Computed values

With r2SCAN meta-GGA, we obtain for SrIrO3 in C2/c a net magnetic moment of 0.00 μB/atom.
With r2SCAN+U, we obtain for K2SrMnF6 in No. 14 a net magnetic moment of 0.50 μB/atom.
With r2SCAN meta-GGA, we obtain for KPd(SO4)2 in C2/m a net magnetic moment of 0.00 μB/atom.
Calculations on Mn3Sn2S2 in No. 166 with r2SCAN meta-GGA yield a net magnetic moment of 1.45 μB/atom.
Calculations on Ca2NiPt3Ga4 in No. 115 with r2SCAN meta-GGA yield a net magnetic moment of 0.03 μB/atom.
Calculations on Y2Bi in No. 129 with r2SCAN+rVV10 yield a net magnetic moment of 0.11 μB/atom.
With r2SCAN meta-GGA, we obtain for Na2CePaS4 in P2/m a net magnetic moment of 0.00 μB/atom.
Calculations on NaCeOsH6 in No. 216 with r2SCAN meta-GGA yield a net magnetic moment of 0.11 μB/atom.
Calculations on CrMnFeGe in F-43m with r2SCAN meta-GGA yield a net magnetic moment of 0.26 μB/atom.
Calculations on K2Pa2PuSe6 in No. 12 with r2SCAN+rVV10 yield a net magnetic moment of 0.73 μB/atom.
With r2SCAN meta-GGA, we obtain for CaAgCuF6 in No. 163 a net magnetic moment of 0.00 μB/atom.
With r2SCAN+rVV10, we obtain for AuTa2F12 in No. 2 a net magnetic moment of 0.07 μB/atom.
Calculations on FeNi3 in No. 47 with r2SCAN meta-GGA yield a net magnetic moment of 1.26 μB/atom. In the lab, FeNi3 (Pm-3m) shows a saturation moment per atom of 1.183 μB (magnetic induction).
With r2SCAN meta-GGA, we obtain for Sc2Co5NiB2 in P4/mbm a net magnetic moment of 0.29 μB/atom.
With r2SCAN meta-GGA, we obtain for Ag(O2)F in No. 20 a net magnetic moment of 0.00 μB/atom.
Calculations on RbLiPaTe4 in No. 11 with r2SCAN+rVV10 yield a net magnetic moment of 0.00 μB/atom.